Benchmark for LaAl3 (P63/mmc)

### Formation energy
| source | value | notes |
|---|---|---|
| expt. | -176 kJ/mol, or -0.456 eV/atom | formation enthalpy, powder, direct calorimetry |
| PET-OMat-S (machine-learned potential) | 0.174 eV/atom | calculated |